First-principles data

Within r²SCAN+rVV10, Li3LaAt6 [C2/m] is found to have a volume of 37 Å³/atom. RhTaO4 [I41md] was studied in r2SCAN meta-GGA, where its shear modulus equals 94 GPa and its Young's modulus equals 250 GPa. Ho2ZnIn3 [P3m1] was studied in r2SCAN meta-GGA, where its spin polarisation of the current, negative for the minority spin equals 0.00 %, its lowest plasma frequency of any direction equals 1.45 eV, its highest plasma frequency of any direction equals 3.65 eV, its resistivity times mean free path equals 26.6 10⁻¹⁶ Ω m², its resistivity times mean free path, along the best axis equals 19.8 10⁻¹⁶ Ω m² and its resistivity times mean free path, along the worst axis equals 86.8 10⁻¹⁶ Ω m². The (100) surface of MgIn4ON4 [Cmc21] was studied in r²SCAN+rVV10, where its surface energy equals 1.4 J/m2. Within r2SCAN meta-GGA, Ca2Cu9Au [Pmmm] is found to have an energy of formation of -0.2 eV/atom. BiSb3Te6 [R3m] was studied in r²SCAN+rVV10, where its energy of formation equals -0.2 eV/atom. Within strained cells' stresses (r²SCAN+rVV10), PbSnGe2Te4 [R3m] (temperature: 600, bands: hse06, carriers: electrons, doping: 19) is found to have a longitudinal modulus, as AMSET was given it of 65 GPa. KTlRe2O8 [I-4] was studied in r2SCAN meta-GGA (remark: without LO-TO splitting), where its top optical phonon equals 992 cm-1. SrCu3Ge4O12 [Im-3] was studied in r²SCAN+U, where its energy of formation equals -1.7 eV/atom. Within r2SCAN meta-GGA, pyrite-type SiP2 [Pa-3] is found to have a volume of 16 Å³/atom. Experimentally, SiP2 (Pa-3) has a volume of 15.28 Å³/atom (diffraction). Within r²SCAN+U, TlCoAsO4 [P21] is found to have an energy of formation of -1.4 eV/atom. MgTe [Fm-3m] (temperature: 900, bands: hse06, carriers: electrons, doping: 19) was studied in perturbation theory (r²SCAN), where its electronic permittivity, as AMSET was given it equals 7.5. BeGe2O5 [Pnnm] was studied in r2SCAN meta-GGA, where its calculated least direct gap equals 3.86 eV. BaLaScTaO6 [F-43m] was studied in r2SCAN meta-GGA, where its volume equals 14 Å³/atom. CaAl3 [P63/mmc] was studied in r2SCAN meta-GGA, where its energy of formation equals -0.3 eV/atom. AcBeSi [P63/mmc] was studied in r2SCAN meta-GGA, where its rise of the highest Raman-active line for 1% of linear compression equals 21.8 cm⁻¹.